{"compound": "ZnGe0.625Sn0.375As2", "space_group": "I-42d", "system": "randomly mixed alloy", "method": "HSE06", "theoretical Eg (with SOC) [eV]": 0.85, "theoretical Eg bowing factor [eV]": 0.24}
{"compound": "SnS0.1Se0.9", "space_group": "Pnma", "system": "random alloy", "method": "HSE06", "theoretical Eg (with SOC) [eV]": 1.05, "theoretical min. direct gap [eV]": 1.32, "theoretical Eg bowing factor [eV]": -0.12, "experiment": "undoped SnS0.1Se0.9 (alloy, orthorhombic layered, Pnma): band gap = 0.86 eV (diffuse reflectance UV-Vis spectroscopy)"}
{"compound": "InN0.067P0.933", "space_group": "P63mc", "system": "randomly mixed alloy", "method": "HSE06", "theoretical Eg (with SOC) [eV]": 1.02, "theoretical Eg bowing factor [eV]": 6.27}
{"compound": "In6W0.25Te0.75O12", "space_group": "R-3", "system": "randomly mixed alloy", "method": "HSE06", "theoretical Eg (with SOC) [eV]": 3.04, "theoretical Eg bowing factor [eV]": 0.22}
{"compound": "Cd0.5Zn0.5TiO3", "space_group": "R-3", "system": "randomly mixed alloy", "method": "HSE06", "theoretical Eg (with SOC) [eV]": 4.79, "theoretical min. direct gap [eV]": 4.84, "theoretical Eg bowing factor [eV]": -0.03}
{"compound": "Zn0.369Mg0.631O", "space_group": "Fm-3m", "system": "randomly mixed alloy", "method": "HSE06", "theoretical Eg (with SOC) [eV]": 4.53}
{"compound": "rhombohedral BiNi2SnO6", "space_group": "R3", "method": "r²SCAN", "theoretical Eg (with SOC) [eV]": 0.00}
{"compound": "CuIn0.25Al0.75Te2", "space_group": "I-42d", "system": "random alloy", "method": "HSE06", "theoretical Eg (with SOC) [eV]": 1.70, "theoretical Eg bowing factor [eV]": 0.55}
{"compound": "Cu2Zn0.917Mg0.083SiSe4", "space_group": "Pmn21", "system": "randomly mixed alloy", "method": "HSE06", "theoretical Eg (with SOC) [eV]": 1.68, "theoretical Eg bowing factor [eV]": 0.17}
{"compound": "Ca4Bi0.467As1.533O", "space_group": "I4/mmm", "system": "randomly mixed alloy", "method": "HSE06", "theoretical Eg (with SOC) [eV]": 1.50, "theoretical min. direct gap [eV]": 2.04, "theoretical Eg bowing factor [eV]": 0.23, "bowing parameter b (with SOC) [eV]": 0.73}
{"compound": "TiCuBi", "space_group": "Pmma", "method": "r2SCAN+rVV10", "theoretical Eg (with SOC) [eV]": 0.00}
{"compound": "Ca2Zn2Bi3", "space_group": "C2/m", "method": "r2SCAN+rVV10", "theoretical Eg (with SOC) [eV]": 0.00}
{"compound": "MoO0.513S1.487", "space_group": "R3m", "system": "randomly mixed alloy", "method": "HSE06", "theoretical Eg (with SOC) [eV]": 1.45, "theoretical minimum direct band gap over the sampled k-points [eV]": 2.32, "theoretical Eg bowing factor [eV]": -0.50}
{"compound": "AgAlS0.75Se1.25", "space_group": "I-42d", "system": "random alloy", "method": "HSE06", "theoretical Eg (with SOC) [eV]": 2.53, "theoretical Eg bowing factor [eV]": 0.34}
{"compound": "AlN0.073Sb0.927", "space_group": "F-43m", "system": "randomly mixed alloy", "method": "HSE06", "theoretical Eg (with SOC) [eV]": 0.66}
{"compound": "ZrGe0.1Si0.9O4", "space_group": "I41/a", "system": "random alloy", "method": "HSE06", "theoretical Eg (with SOC) [eV]": 5.97, "theoretical min. direct gap [eV]": 6.09, "theoretical Eg bowing factor [eV]": 0.19}
{"compound": "PdTe2", "space_group": "Cmc21", "method": "r2SCAN+rVV10", "theoretical Eg (with SOC) [eV]": 0.00, "experiment": "PdTe2 (C6, P-3m1): band gap = 0 eV (a metal, no gap)"}
{"compound": "Ba2Ta15O32", "space_group": "R-3", "method": "r²SCAN", "theoretical Eg (with SOC) [eV]": 0.00}
{"compound": "CuSc0.633Al0.367O2", "space_group": "P63/mmc", "system": "randomly mixed alloy", "method": "HSE06", "theoretical Eg (with SOC) [eV]": 3.57, "theoretical min. direct gap [eV]": 3.80, "theoretical Eg bowing factor [eV]": 0.71}
{"compound": "Bi0.875Y0.125VO4", "space_group": "I41/amd", "system": "randomly mixed alloy", "method": "HSE06", "theoretical Eg (with SOC) [eV]": 3.69, "theoretical Eg bowing factor [eV]": 0.83, "bowing parameter b (with SOC) [eV]": 1.00}
{"compound": "MgBi0.714Ta1.286O6", "space_group": "P42/mnm", "system": "randomly mixed alloy", "method": "HSE06", "theoretical Eg (with SOC) [eV]": 2.68}
{"compound": "tetragonal HfGeSe", "space_group": "P4/nmm", "method": "r²SCAN", "theoretical Eg (with SOC) [eV]": 0.00}
{"compound": "CdSe0.114Te0.886", "space_group": "F-43m", "system": "randomly mixed alloy", "method": "HSE06", "theoretical Eg (with SOC) [eV]": 1.26, "theoretical Eg bowing factor [eV]": 0.52}
{"compound": "Cu2ZnSn0.25Ge0.75S4", "space_group": "Pmn21", "system": "randomly mixed alloy", "method": "HSE06", "theoretical Eg (with SOC) [eV]": 1.61, "theoretical Eg bowing factor [eV]": 0.13}
{"compound": "monoclinic Hf6N5", "space_group": "C2/m", "method": "r²SCAN", "theoretical Eg (with SOC) [eV]": 0.00}
{"compound": "La0.75Y0.25ScO3", "space_group": "Pnma", "system": "random alloy", "method": "HSE06", "theoretical Eg (with SOC) [eV]": 5.91, "theoretical Eg bowing factor [eV]": 0.27}
{"compound": "trigonal BiScS2", "space_group": "P3m1", "method": "r2SCAN+rVV10", "theoretical Eg (with SOC) [eV]": 0.00}
{"compound": "rhombohedral PtSiBi", "space_group": "R-3m", "method": "r2SCAN+rVV10", "theoretical Eg (with SOC) [eV]": 0.00}
{"compound": "Zr0.925Ge0.075O2", "space_group": "P21/c", "system": "random alloy", "method": "HSE06", "theoretical Eg (with SOC) [eV]": 5.15}
{"compound": "Sr0.25Ba0.75MoO4", "space_group": "I41/a", "system": "randomly mixed alloy", "method": "HSE06", "theoretical Eg (with SOC) [eV]": 5.49, "theoretical Eg bowing factor [eV]": 0.04}
{"compound": "monoclinic Hf5NbC6", "space_group": "C2/m", "method": "r²SCAN", "theoretical Eg (with SOC) [eV]": 0.00}
{"compound": "Cu0.375Ag0.625AlTe2", "space_group": "I-42d", "system": "random alloy", "method": "HSE06", "theoretical Eg (with SOC) [eV]": 1.98, "theoretical Eg bowing factor [eV]": 0.18}